Calculated properties

| crystal | symmetry | system | theory | remark | result | lab value |
|---|---|---|---|---|---|---|
| tetragonal Hf3Mn | P4/mmm | - | PBE | - | density of electronic states g(E) within roughly 0.2 eV on either side of the Fermi level 1.278 states/eV per atom; mean carrier speed at the Fermi energy 2.871 10⁵ m/s | - |
| rhombohedral CrSnF6 | R-3 | with the lattice vectors of CuSnF6 | PBE | - | density of electronic states g(E) within roughly 0.2 eV on either side of the Fermi level 0.391 states/eV per atom; DOS spin polarization near E_F 4.50 %; largest single-site spin moment (m_max) 2.957 μ_B | - |
| Fe2MnAlO6 | P4/mmm | at 8 GPa | PBE | - | total magnetic moment per atom 1.2 μB per atom | - |
| monoclinic Li2MnO3 | - | -1.6% strain applied along the [010] axis | LDA | - | atomic volume 8 Å³/atom | unstrained Li2MnO3 (C2/m): volume 8.24 Å³/atom (diffraction) |
| trigonal ordered Hg0.25Zn0.75S0.75Se0.25 | P3m1 | - | PBEsol | - | bulk modulus B 68 GPa | - |
| triclinic ordered Ta0.5Nb0.5WS4 | P1 | biaxially strained by -2% in the (100) plane | vdW-DF2 | doubtful: the average over energy may be far from the value at the Fermi level itself, and can even change the other way | density of electronic states g(E) within roughly 0.4 eV on either side of the Fermi level 0.429 states/eV per atom | - |
| wurtzite MgO | - | +2.4% strain applied along the [0001] axis | PBEsol | - | mean transverse normal strain -0.747 % | - |
| trigonal VSnS3Se | P3m1 | +1.2% [11-20]/[1-100] shear strain | r²SCAN | - | total magnetic moment per atom 0.2 μB per atom | - |